Rb2TcF6 (P-3m1): calculated and measured properties

### Lattice constant c
| source | value | notes |
|---|---|---|
| DFT-PBEsol | 4.793 Å | calculated |
| DFT-r2SCAN | 4.736 Å | calculated |
| expt. | 4.759 Å | single crystal, 200 K, single-crystal X-ray diffraction |
| expt. | 4.798 Å | K2GeF6 type |

### Lattice constant a
| source | value | notes |
|---|---|---|
| DFT-r2SCAN | 5.95 Å | calculated |
| DFT-PBEsol | 5.94 Å | calculated |
| expt. | 5.949 Å | single crystal, 200 K, single-crystal X-ray diffraction |
| expt. | 5.986 Å | K2GeF6 type |

### Volume
| source | value | notes |
|---|---|---|
| PET-MAD-S 1.6 (machine-learned potential) | 16.11 Å³/atom | calculated |
| DFT-r2SCAN | 16.38 Å³/atom | calculated |
| DFT-PBEsol | 16.13 Å³/atom | calculated |
| expt. | 16.21 Å³/atom | 200 K, diffraction |